Calculated properties

PET-OMat-S (machine-learned potential) run on tetragonal ordered Ge₂.₅Si₀.₅N₄ (space group I4̄) (remark: without LO-TO splitting) finished: maximum zone-center phonon frequency (no LO-TO splitting) = 841 1/cm
DFT (PBE) run on cubic Ca₃BaO (calcium barium oxide) (space group Pm3̄m) (remark: doubtful: it includes the strain energy of another functional's geometry) finished: formation enthalpy = -0.75 eV per atom
MACE-MPA-0 (machine-learned potential) run on monoclinic Sr₄ScNbSe₈ (strontium scandium niobium selenide) (space group C2/m) finished: formation enthalpy = -1.53 eV per atom
DFT (PBEsol) run on cubic perovskite LaAlO₃ finished: theoretical direct band gap = 3.536 eV [experiment: LaAlO3 (R-3c): band gap 5.6 eV (single crystal, optical measurement)]
DFT (r2SCAN) run on rhombohedral HfTa₄C₅ (hafnium tantalum carbide) (space group R3̄m), +0.5% biaxial strain in the (0001) plane finished: density of states N(E) averaged over approximately EF ± 0.2 eV = 0.256 states/eV per atom
PET-OMat-S (machine-learned potential) run on TiTaRu2 (space group P4/mmm), +1% uniaxial strain along [001] (remark: without LO-TO splitting) finished: maximum zone-center phonon frequency (no LO-TO splitting) = 270 1/cm
DFT (PBEsol) run on monoclinic ordered InTe₀.₅S₀.₅ (space group Cm) finished: cell volume per atom = 27.7 A^3/atom
PBE+U run on orthorhombic AgCrMnO₄ (silver chromium manganese oxide) (space group Cmcm) finished: formation enthalpy = -1.53 eV per atom